formula; symmetry; theory; result; experiment
rubidium germanium bromide; R3m, No. 160; r2SCAN+rVV10; "crystal density 3.93 g/cc; energy above the convex hull of competing phases 20 meV atom⁻¹; energy of cohesion 3.04 eV per atom"; -
lithium indium oxide; R-3m, No. 166; r2SCAN; computed bandgap energy 3.0 eV; LiInO2 (tetragonal, I41/amd): band gap 4.0 eV (powder, UV-vis diffuse reflectance)